How well do first-principles methods describe Cs3NaPb4 (Cmcm)?

Volume. Calculations give 43.52 Å³/atom with HSEsol, 46.89 Å³/atom with GGA-PBE and 45.25 Å³/atom with r²SCAN. In the lab it is 43.46 Å³/atom (diffraction).